Computed values

Task: estimate the r2SCAN+rVV10 result for S3Sb2 [Cm].
Answer: volume 26 A^3/atom
Experiment gives S3Sb2 (Pnma) a volume of 24.38 Å³/atom (293 K, diffraction).

Q: What does r2SCAN+U+rVV10 give for Cl3CrSV [C2/c]?
A: The net magnetic moment μ is 0.0 μ_B/atom.

Task: estimate the HSE result for GeN [P-3m1].
Answer: theoretical smallest direct gap 1.86 eV

Q: What does r²SCAN give for thorium iron phosphide (ThFe2P2) [I4/mmm]?
A: The G is 90 GPa and the modulus of elasticity in tension is 217 GPa.